First-principles data

PBEsol0 predicts that Mg3HgSeTe3 (space group R3m) (on the lattice of Cd3HgSeTe3) has a calculated lowest direct bandgap of 2.073 eV.
HSE06@PBE gives PbAl2ZrO6 (space group I-42m, tetragonal) (5 GPa) a calculated lowest direct bandgap of 4.108 eV.
HSE06+D3(BJ) gives GaAlN2 (space group P3m1) a calculated lowest direct bandgap of 4.066 eV.
HSE06 hybrid DFT gives anatase titania (4 GPa) a calculated lowest direct bandgap of 3.954 eV. Experimentally, TiO2 (anatase, I41/amd) at ambient pressure has a smallest direct gap of 3.5 eV.
HSE06@PBE gives In2AlGaO6 (space group R3, rhombohedral) (6 GPa) a calculated lowest direct bandgap of 3.985 eV.
DFT-LDA predicts that InSc5N6 (space group P-3m1) has a calculated lowest direct bandgap of 1.142 eV.
HSE06@PBE predicts that BN (space group F-43m) has a calculated lowest direct bandgap of 10.57 eV. As measured, BN (hexagonal (layered), P63/mmc) has a smallest direct gap of 6.42 eV (film, 300 K, photocurrent excitation spectroscopy).
DFT-LDA predicts that Sr2SiN2Cl2 (space group C2/m, monoclinic) has a calculated lowest direct bandgap of 3.202 eV.